Simulation summary

HSE06 predicts that cubic TaKO₃ ([110]–[001] shear strain: +2.4%) has a theoretical minimum direct band gap of 4.078 eV. Experimentally, unstrained TaKO3 (Pm-3m) has a smallest direct gap of 4.35 eV (single crystal, spectroscopic ellipsometry).
HSE06 predicts that PdGa5 in P-62m (remark: doubtful) has a N(E) within ~0.2 eV of E_F of 0.299 states/eV per atom.
AM05 gives Al₂Mg₆Ba in P4/mmm, tetragonal a cell volume per atom of 24.8 Å3/atom.
HISS gives SbNS2Cl6 in Immm a theoretical minimum direct band gap of 3.529 eV.